Calculated properties

- In2PAs (P-4m2), +2% biaxial strain in the (100) plane: PET-OMat-S (machine-learned potential) atomic volume 28.8 Å3/atom
- Se1 Te1 W1 (P3m1, trigonal): PBE+D3(BJ) atomic volume 22.2 Å3/atom
- Li1 Sb1 Te2 (Fd-3m, cubic): GGA-PBEsol atomic volume 27.3 Å3/atom
- F3 N3 Re2 (C2, monoclinic), uniaxial strain ∥ [001]: +0.75%: GGA-PBEsol atomic volume 12.7 Å3/atom
- Hg1 Pb3 S5 Sn1 (I4mm, tetragonal), under 2 GPa: PET-OMat-S (machine-learned potential) atomic volume 24.9 Å3/atom
- Ba2 Hf1 O4 (I4/mmm, tetragonal), uniaxial strain ∥ [001]: -1%: GGA-PBEsol atomic volume 16.4 Å3/atom
- As2 Ga7 P4 Sb1 (Cm, monoclinic): SevenNet-l3i5 (machine-learned potential) atomic volume 22.7 Å3/atom
- rutile (titanium dioxide), under 6 GPa: PET-OMat-S (machine-learned potential) atomic volume 10.4 Å3/atom; vs observed: TiO2 (P42/mnm) at ambient pressure: volume 10.41 Å³/atom (diffraction)
- Fe2 Ni3 Pt3 (Cmmm, orthorhombic), under 15 GPa: MACE-MPA-0 (machine-learned potential) atomic volume 12.4 Å3/atom
- Cd1 Mg2 O4 Zn1 (P4mm, tetragonal), uniaxial strain ∥ [110]: +0.8%: GGA-PBEsol atomic volume 10.6 Å3/atom
- CsCl-type ZrRu, under 20 GPa: revPBE atomic volume 16.2 Å3/atom; vs observed: ZrRu (Pm-3m) at ambient pressure: volume 17.21 Å³/atom (diffraction)
- K1 S2 Y1 (R-3m, rhombohedral), under biaxial strain of +3% in the (0001) plane: r²SCAN atomic volume 26.9 Å3/atom; vs observed: unstrained K1 S2 Y1 (R-3m): volume 25.54 Å³/atom (293 K, diffraction)